DFT results

At the r2SCAN+SOC level, a PtRh(10-11) slab (R-3m, rhombohedral) (thickness t = 9.4 Å) (remark: doubtful: it includes the strain energy of another functional's geometry) shows a surface formation energy of 2.2 J/m^2.
According to PBEsol, a CdHg2SeTe2(100) slab (Imm2, orthorhombic) (thickness t = 11.3 Å) has an electron affinity of 4.5 eV.
At the r²SCAN level, a neutral vacant barium site in BaKSb (P31m, trigonal) (periodic cell with 27 atoms) (remark: doubtful: the moment doesn't fit the electron count, so bands are partly filled on this k-mesh) shows a calculated widest band gap in the vicinity of the Fermi level of 1.235 eV and a calculated E_gap (HOMO-LUMO) of 0.000 eV.
At the r²SCAN level, substitutional nickel on the vanadium site in NbO4V (Pbcn, orthorhombic) (1 of 8 replaced) shows a substitution energy E_sub of 3.1 eV.
At the HSE06 level, a neutral vacant calcium site in calcium nitride hydride (Ca2NH) (Fd-3m, cubic) (supercell size: 32 atoms, reference: pure elements) (remark: doubtful: it includes the strain energy of another functional's geometry) shows an E_form of 4.8 eV.
At the PBEsol level, substitutional tin on the indium site in Ag2BiInS4 (Pmn2_1, orthorhombic) (1 of 4 replaced) shows a substitution energy E_sub of 0.9 eV.
At the r2SCAN+SOC level, a neutral vacant yttrium site in AlGaLaY (F-43m, cubic) (periodic cell with 32 atoms) shows an electronic DOS in a window of about ±0.4 eV centered on the Fermi energy of 0.520 states/eV per atom.
According to PBEsol, Ta5WMo6 (Immm) has an electronic DOS in a window of about ±0.4 eV centered on the Fermi energy of 0.603 states/eV per atom.
According to PBEsol, a (100) film of MnAl3 (about 9 Å thick, with In for the outermost Al) has an electronic DOS in a window of about ±0.2 eV centered on the Fermi energy of 0.557 states/eV per atom, a spin polarization around the Fermi energy of -10.66 % and a maximum local spin moment of 2.638 μB.
According to PBEsol, substitutional aluminum on the zinc site (5-fold site) in Ag3Sr3Zn8 (C2/m, monoclinic) (1 of 16 replaced) has a substitution energy E_sub of -0.1 eV.
According to HSE06, an Au2MgSc(11-20) slab (P6_3/mmc, hexagonal) (thickness t = 11.3 Å) has a calculated band gap of 0.0 eV.
At the r2SCAN-L level, Mo3Se6TaTe2 (P-6m2, hexagonal) (remark: doubtful: the cell's symmetry or starting geometry may have kept it from a lower structure) shows an electronic DOS in a window of about ±0.4 eV centered on the Fermi energy of 0.270 states/eV per atom.
According to PBEsol, AlBaInTe4 (P4/nbm, tetragonal) has a volume per atom of 36 Å^3/atom.
At the r2SCAN+SOC level, substitutional calcium on the yttrium site in CuPY (I4_1md, tetragonal) (1 of 10 replaced) shows an electronic DOS in a window of about ±0.4 eV centered on the Fermi energy of 0.372 states/eV per atom.
According to r²SCAN, a CoCuNi(110) slab (P4mm, tetragonal) (thickness t = 5.2 Å) has a surface formation energy of 2.2 J/m^2.
According to HSE06, a (100)-oriented surface of copper indium telluride (CuInTe2) (Pmn2_1, orthorhombic) (thickness t = 6.6 Å) has a calculated min. direct gap of 1.176 eV. Experimentally, bulk CuInTe2 (chalcopyrite, I-42d) has a band gap of 0.95 eV (298 K).
At the LDA level, a neutral vacant hafnium site (site 2 of 4) in Hf4SSe9Ta (P1, triclinic) (periodic cell with 30 atoms) (remark: doubtful: the cell, or its vacuum, may be too small for this result) shows an electronic DOS in a window of about ±0.4 eV centered on the Fermi energy of 0.154 states/eV per atom.
At the SevenNet-0 (machine-learned potential) level, As substituting for P (site 2 of 2) in Y6P3TeSe2 (P-1) (1 in 9) shows a substitution energy E_sub of 0.3 eV.
According to vdW-DF2, substitutional arsenic on the phosphorus site (4-fold site) in BaCu2P2 (Cmme, orthorhombic) (1 of 12 replaced) has an electronic DOS in a window of about ±0.4 eV centered on the Fermi energy of 0.369 states/eV per atom.
According to optPBE-vdW, a neutral hydrogen interstitial defect in MoS8Ti2W (Imm2, orthorhombic) (supercell size: 24 atoms, reference: pure elements) (remark: doubtful: it includes the strain energy of another functional's geometry) has an E_form of 0.2 eV.
At the r2SCAN+D3(BJ) level, TaSe2 (R-3m) shows a volume per atom of 22 Å^3/atom. When TaSe2 (P63/mmc) is measured, the volume is 21.75 Å³/atom (diffraction).
At the PET-OMat-S (machine-learned potential) level, neutral tantalum on the zirconium site (site 3 of 3) in C5TaWZr3 (Cm, monoclinic) (supercell size: 30 atoms, reference: pure elements) shows an E_form of 0.5 eV.
At the HSE12 level, the (101) surface of Ta2W3 (P4/mmm) (12.5 Å film) shows an electronic DOS in a window of about ±0.2 eV centered on the Fermi energy of 0.529 states/eV per atom.
According to PBEsol, substitutional germanium on the aluminum site (site 1 of 3) in Ag3Al4Ca2Mg (C222, orthorhombic) (1 of 12 replaced) has an electronic DOS in a window of about ±0.4 eV centered on the Fermi energy of 0.467 states/eV per atom.